Cu2NiZn [P4/mmm], +0.8% strain applied along the [110] axis / PBE / calculated Eg 0.00 eV
AuSn2 [I4/mmm] / PET-MAD-S 1.6 (machine-learned potential) / average volume per atom 23.5 A^3/atom [measured: AuSn2 (Pbca): volume = 23.88 Å³/atom (diffraction)]
S2W [Fd-3m] / SevenNet-0 (machine-learned potential) (remark: without LO-TO splitting) / ω_max(Γ) 409 cm^-1 [measured: S2W (P63/mmc): highest zone-centre phonon = 438.3 cm⁻¹ (powder, 300 K, infrared reflectance)]
AsGaInP [R3m] / PBE+D3(BJ) (remark: doubtful: the pseudopotential, basis or grid may have caused an error) / lowest optical phonon frequency at Γ (imaginary shown as negative) -48.80 cm^-1
SnSi3O8 [C2] / SevenNet-0 (machine-learned potential) / VRH shear modulus G 24.53 GPa / Hill Young's modulus EH 43.42 GPa
orthorhombic ZnGeN2 [Pna21] / LDA / average volume per atom 11.1 A^3/atom [measured: volume = 11.40 Å³/atom (diffraction)]
FeLaO3 [Pm-3m] / PBEsol / mass density 7.307 g/cc / average nearest-neighbor distance 2.061 Å / lattice parameter a 3.807 Å / shortest interatomic distance involving Fe 1.903 Å [measured: FeLaO3 (perovskite, Pnma): density = 6.631 g/cm³ (from unit-cell volume)]
InS [P-6m2] / HSE06+D3(BJ) / calculated Eg 1.70 eV [measured: InS (Pnnm): band gap = 1.9 eV (single crystal, 300 K, optical measurements)]
CoNiPt2Si4 [Pm], (001)-plane biaxial strain: +1% / MACE-MPA-0 (machine-learned potential) / average volume per atom 13.7 A^3/atom
NiCd3 [Pm-3m], on the lattice of PdCd3 / PET-OMat-S (machine-learned potential) / bulk modulus B 59 GPa
tetragonal GeO2 / PET-OMat-S+D3(BJ) (machine-learned potential) / average volume per atom 9.6 A^3/atom [measured: volume = 9.26 Å³/atom (diffraction)]
monoclinic HfO2 [P21/c], +2% strain applied along the [010] axis / PBEsol / strain energy per atom 3.892 meV atom⁻¹ / uniaxial tensile stress (negative in compression) 5.764 GPa